DFT results

We ran HSE on Y2Sc5GaN8 in P4/mmm (+2% biaxial strain in the (001) plane, other dimensions held) and found that its computed bandgap energy is 1.18 eV. We ran GGA-PBE on cubic BaO3Ti in Pm-3m, #221 (-1.5% [111] uniaxial strain) and found that its computed bandgap energy is 1.80 eV. Experimentally, unstrained BaO3Ti (Pm-3m) has a band gap of 3.41 eV (thermal gap from high-temperature equilibrium conductivity (above 600 C), conductivity minimum vs PO2). When Ce2Li3Ag in R-3m is calculated with GGA-PBEsol, the computed bandgap energy is 0.00 eV. When ordered GaP0.8As0.2 in R3m, #160 is calculated with r²SCAN, the computed bandgap energy is 1.58 eV. Experiment gives GaP0.8As0.2 (alloy, F-43m) a band gap of 2.2 eV (300 K). When Ca2ClN in R-3m, #166 (-3% [0001] uniaxial strain) is calculated with HSE06@PBE, the computed bandgap energy is 3.61 eV. When C5Hf2Mo2W in R-3m, #166 (-1% equibiaxial strain in (0001)) is calculated with GGA-PBEsol, the computed bandgap energy is 0.00 eV. We ran HSE on HfO4Si in P-421m, #113 and found that its computed bandgap energy is 4.87 eV. In the lab, HfO4Si (amorphous) shows a band gap of 6.0 eV. We ran vdW-DF-cx on ScVI6 in P-31m and found that its computed bandgap energy is 0.00 eV. We ran HSE on B2SbAs in R3m and found that its computed bandgap energy is 1.35 eV. When Cd2GeO6Sn in R3, #146 is calculated with HSE06@PBE, the computed bandgap energy is 2.08 eV. When AlP6Y5 in P-6m2, #187 is calculated with AM05, the computed bandgap energy is 0.00 eV. When cinnabar (HgS) in P3221, #154 is calculated with PBE+D4, the computed bandgap energy is 1.22 eV. Measurements on HgS (P3221) find a band gap of 2.0 eV (α (cinnabar, hexagonal)). We ran HSE06@PBE on stibiocolumbite (NbO4Sb) (under biaxial strain of +1% in the (001) plane, other dimensions fixed) and found that its computed bandgap energy is 4.10 eV. In experiments on unstrained NbO4Sb (Pna21), the band gap is 3.12 eV (powder). We ran PBE0 on BaCuFTe in P4/nmm, #129 and found that its computed bandgap energy is 2.51 eV. In experiments on it, the band gap is 2.3 eV. When Sn2SSe in P4/mmm (at 2 GPa) is calculated with DFT-LDA, the computed bandgap energy is 0.00 eV. When CuTe2Y in P3m1, #156 is calculated with GGA-PBEsol, the computed bandgap energy is 0.39 eV. As measured, CuTe2Y (low-temperature trigonal, P-3m1) has a band gap of 0.6 eV (ceramic). When O2Zr in P42/nmc, #137 (-3.6% equibiaxial strain in (110)) is calculated with HSE06@PBE, the computed bandgap energy is 5.78 eV. As measured, unstrained O2Zr (tetragonal, P42/nmc) has a band gap of 5.8 eV. We ran HSE06@PBE on CdMgO3Zn in Cm, #8 (+2% [001] uniaxial strain) and found that its computed bandgap energy is 2.39 eV. When LaLuO3 in P3m1, #156 is calculated with GW (G0W0@PBE) (remark: doubtful), the computed bandgap energy is 4.68 eV. In experiments on LaLuO3 (perovskite, Pnma), the optical gap is 5.6 eV. We ran r²SCAN on CdO3Sn in C2/m, #12 and found that its computed bandgap energy is 1.28 eV. Measurements on CdO3Sn (Pnma) find an optical gap of 3.0 eV (at an unstated temperature). When FeO6Pb2Ta in P4/mmm, #123 (sheared by +3.6% between the [110] and [001] axes) is calculated with PBE+U (remark: not the ground state), the computed bandgap energy is 0.45 eV. When Ca2MnO6Ti in Fm-3m, #225 (cell parameters taken from Sr2TiMnO6) is calculated with PBEsol+U, the computed bandgap energy is 1.25 eV. We ran GGA-PBEsol on BaSrTi2O6 in Fm-3m and found that its computed bandgap energy is 1.77 eV. In experiments on Ba0.5Sr0.5TiO3 (alloy, Pm-3m), the optical gap is 3.05 eV (film, spin-coated at 5500 rpm on Si, annealed at 850 C, Tauc plot from reflectance). We ran HSE06@PBE on a 2D sheet of AlCdInSe4 (cell parameters taken from CdInAlS4) and found that its computed bandgap energy is 1.28 eV. When AgInO8W2 in P2, #3 is calculated with DFT-LDA, the computed bandgap energy is 1.28 eV. Experiment gives AgInO8W2 (phase not stated) a band gap of 3.12 eV. We ran HSE on GeSb2Te4 in R3m, #160 and found that its computed bandgap energy is 0.43 eV. We ran GGA-PBEsol on InN (under biaxial strain of +1.6% in the (0001) plane, other dimensions fixed) (remark: doubtful: the gap is so narrow that the bands may be crossed or inverted) and found that its computed bandgap energy is 0.02 eV. In the lab, unstrained InN (P63mc) shows a band gap of 0.7 eV (approximate). When N5Ta4V in P-6m2, #187 (-1.6% equibiaxial strain in (0001)) is calculated with GGA-PBE, the computed bandgap energy is 0.00 eV. When CrN2Ti in Fd-3m, #227 is calculated with GGA-PBEsol, the computed bandgap energy is 0.00 eV. We ran PBEsol0 on Cd3HgSeTe3 in R3m, #160 and found that its computed bandgap energy is 1.33 eV. We ran HSE06@PBE on MgZn5O6 in Cm (+0.8% biaxial strain in the (001) plane) and found that its computed bandgap energy is 2.78 eV. We ran vdW-DF2 on GaP and found that its computed bandgap energy is 0.81 eV. As measured, GaP (F-43m) has a band gap of 2.24 eV (sphalerite, 298 K).